How well do first-principles methods describe Ca4Cu3Zn2P5 (P63/mmc)?

Volume
- calculated, r2SCAN+rVV10: 18.34 Å³/atom
- calculated, r2SCAN: 18.55 Å³/atom
- expt.: 18.72 Å³/atom (diffraction)